We ran DFT-r2SCAN on CsCl-type YMg and found that its volume is 27.7 Å³ per atom. Experiment gives it a volume of 27.65 Å³/atom (diffraction). When monoclinic Bi2AsS2 (C2/m) is calculated with r2SCAN+rVV10, the volume is 25.7 Å³ per atom. We ran DFT-r2SCAN on Ce2FeIr3 (R-3m) and found that its volume is 17.9 Å³ per atom. When monoclinic ScSbS3 (P2_1/m) is calculated with r2SCAN+rVV10, the volume is 23.2 Å³ per atom. We ran r2SCANh on monoclinic Zn17RhW18N36 (C2/m) and found that its volume is 9.8 Å³ per atom. When monoclinic CoTaTe3 (P2_1/m) is calculated with r2SCAN+rVV10, the volume is 25.9 Å³ per atom. We ran DFT-r2SCAN on hexagonal ScAlCO (P6_3mc) and found that its volume is 11.6 Å³ per atom. Measurements on ScAlCO (R-3m) find a volume of 11.55 Å³/atom (293 K, diffraction). When hexagonal HoMgCd (P-62m) is calculated with DFT-r2SCAN, the volume is 24.5 Å³ per atom. We ran DFT-r2SCAN on NbFeAl (Amm2) and found that its volume is 14.5 Å³ per atom. When MgV2Ru3 (P4/mmm) is calculated with r2SCAN+rVV10, the volume is 13.8 Å³ per atom. We ran r2SCAN+rVV10 on hexagonal Sc2InN (P6_3/mmc) (spin polarization neglected) and found that its volume is 17.0 Å³ per atom. We ran DFT-HSE06 on trigonal MgZnTeS (P3m1) and found that its volume is 26.0 Å³ per atom.